Simulation summary

Within r2SCAN meta-GGA, Ag2CdSiS4 (space group P21) is found to have a bulk modulus B of 54 GPa. Within r2SCAN+U, B$_2$MnO$_6$Sn (space group R$\bar{3}$, no. 148) is found to have a maximum local magnetic moment of 4.33 μ_B, a μ_0M_s of 0.00 T and an energy of the lowest non-ferromagnetic order relative to the ferromagnetic state of -1 meV per magnetic atom. Experimentally, B2MnO6Sn (R-3) has a saturation moment per atom of 0.502 μB (powder, in a saturating field, 1.8 K, saturation magnetization in fields up to 14 T). the Ba$_4$F$_8$Li$_2$O (102) surface (space group P4/mmm, no. 123) was studied in r2SCAN meta-GGA (remark: the crystal distorts in a learned potential), where its ionization energy (IE) calculated with a semilocal XC functional equals 3.46 eV and its electron affinity at the semilocal level equals 0.21 eV. Sn5Te6 (space group C2/m) was studied in r2SCAN meta-GGA, where its G equals 16 GPa and its Young modulus equals 42 GPa. Within r2SCAN meta-GGA, ordered Mg$_{0.9375}$Zn$_{0.0625}$S (space group P$\bar{4}$2m, no. 111) is found to have an E$_{form}$ of -1.60 eV/atom. In$_3$Rh$_2$Te (space group Fmm2, no. 42) was studied in r2SCAN meta-GGA, where its G equals 40 GPa and its Young modulus equals 106 GPa. As$_2$HfO$_8$Sr (space group C2/m, no. 12) was studied in HSE06 hybrid DFT, where its calculated smallest valence-to-conduction band separation at the same k-point equals 5.90 eV and its calculated E$_g$^SOC equals 5.87 eV. Within r2SCAN+rVV10, the F$_4$K$_2$OTe (010) surface (space group Cmcm, no. 63) is found to have a valence band maximum below the vacuum level of 5.68 eV.